First-principles data

Experiment gives MoO3 (orthorhombic MoO3 type, Pnma) a formation enthalpy of -180.3 kcal/mol, or -1.955 eV/atom (298 K). MoO₃ (molybdenum(VI) oxide) in P2₁/c was studied in HSE06, where its formation enthalpy equals -1.80 eV per atom.

P4Se3 in P21/m was studied in Boltzmann transport at a constant relaxation time (r²SCAN's bands fitted to HSE06's, with spin-orbit coupling), where its hole conductivity effective mass at p = 10²¹ cm⁻³ and 600 K equals 2.11 m_0, its p-type Seebeck coefficient S (CRTA, p = 10²¹ cm⁻³, T = 600 K) equals 143 μV K⁻¹, its thermoelectric power factor (PF) anisotropy ratio, best/worst axis, with electron doping optimized for the best axis (T = 600 K) equals 1.5, its p-type PF_best/PF_worst at 600 K and the optimal doping for the best axis equals 3.2, its Fermi surface complexity factor at an electron concentration of 10²¹ cm⁻³ and 600 K equals 1.2 and its Fermi surface complexity factor at a hole concentration of 10²¹ cm⁻³ and 600 K equals 1.6.

CuSiP in R3m was studied in r²SCAN with the gap of HSE06, with independent particles, where its n_max at 1550 nm equals 3.26.

Within linear response in r²SCAN, SrCa₃Al₃Si₅ (strontium calcium aluminum silicide) in P3m1 is found to have a total EPC strength of 0.83.

K₂Co₂O₅ (potassium cobalt oxide) in Cmce was studied in r²SCAN+U+rVV10, where its magnetic moment equals 0.00 μ_B/atom.

Within r²SCAN+rVV10, TlTaSe₃ (thallium tantalum selenide) in Pnma is found to have a D_calc of 8.05 g/cc, a signed distance to the hull of all other phases (positive above) of -12 meV atom⁻¹ and an atomization energy per atom of 4.52 eV per atom.

BiMgCdAlTe₂ in P3m1 was studied in G0W0@r²SCAN (with r²SCAN's spin-orbit coupling added), where its smallest direct bandgap in single-shot GW (G₀W₀) with spin–orbit effects equals 0.74 eV and its calculated G0W0+SOC direct–fundamental gap difference equals 0.00 eV.

Within r²SCAN, La2Rh3PdGe4 in P-4m2 is found to have a magnetic moment of 0.00 μ_B/atom.

Within r²SCAN, Be₃CoS₄ (beryllium cobalt sulfide) in P4̄3m is found to have a modulus of elasticity in shear of 56 GPa and an E of 139 GPa.

Within Boltzmann equation in PET-MAD, on a structure that the potential relaxed and DFT didn't, LiBC (lithium borocarbide) in P6₃/mmc (temperature: 300) is found to have an average lattice thermal conductivity at 300 K from the Boltzmann transport equation with a machine-learned potential of 77.12 W/(m K), a lattice thermal conductivity (LTC) along the highest-LTC direction, MLFF-based BTE, 300 K of 106.21 W/(m K), a lattice thermal conductivity along the least conductive direction at 300 K (BTE, machine-learned potential) of 18.94 W/(m K), a κ_ph anisotropy ratio (max/min, 300 K, MLFF + BTE) of 5.61, a κ_L,avg (300 K, isotopically pure, BTE, MLIP) of 86.33 W/(m K) and a phonon ⟨Γ/ω⟩ at 300 K (MLIP, BTE) of 0.90 %.

In experiments on CsAlO2 (Fd-3m), the volume is 16.60 Å³/atom (diffraction). Within r²SCAN0, CsAlO2 in Cmce is found to have an atomic volume of 18.3 Å3/atom.

Within r²SCAN+U, MgV4O9 in P4/n is found to have an atomic volume of 11.5 Å3/atom.

Within r²SCAN, BaNi₄F₁₂ (barium nickel fluoride) in I4/mmm is found to have a maximum local moment m_max of 1.94 μB, a magnetic polarization J of 0.00 T and a FM stabilisation energy against the most favourable competing order of -1.9 meV per magnetic atom.

Ca₄YAsS₄ in Immm was studied in r²SCAN+rVV10, where its modulus of elasticity in shear equals 47 GPa and its E equals 113 GPa.

Within r²SCAN+rVV10, BaTe3 in P-421m is found to have a formation enthalpy of -1.08 eV per atom.

Within r²SCAN, AgIr₃O₈ (silver iridium oxide) in Immm is found to have a magnetic moment of 0.00 μ_B/atom.

B6TeO12 in R-3 (temperature: 300) was studied in r²SCAN, where its c-axis lattice thermal conductivity at 300 K from the Boltzmann transport equation with r2SCAN equals 4.90 W/(m K).

Within r²SCAN, the (210) face of MgIr₂O₄ (magnesium iridium oxide) in Fd3̄m (remark: may be polar) is found to have an E_surf of 1.66 J/m2.

the Hg-Sn compound Hg₄Sn₂₃ in I4̄3m was studied in r²SCAN+rVV10, where its atomic volume equals 32.4 Å3/atom.

ZrTi3O8 in P2 was studied in r²SCANh, where its static k value equals 56.8.

When TiSnO3 (R-3) is measured, the band gap is 1.82 eV (powder, diffuse reflectance). Within HSE06, TiSnO₃ (titanium tin oxide) in I4/m is found to have a calculated minimum direct band gap of 2.32 eV and a calculated fundamental gap including spin–orbit effects of 2.31 eV.

Fe₄RuSi₅ (iron ruthenium silicide) in P4/mmm was studied in r²SCAN, where its atomic volume equals 10.6 Å3/atom.

Within r²SCAN+rVV10, LiZnGe2N4 in I-4 is found to have an a-axis plasma energy ħω_p of 1.59 eV, an ω_p (E ∥ b) of 1.59 eV, a plasma frequency for light polarized along c of 1.59 eV and a highest Drude plasma frequency along any direction of 1.59 eV.

Within r²SCAN, the (100) face of ScGe₃ (scandium germanide) in Pm3̄m is found to have a vacuum work function of 4.69 eV.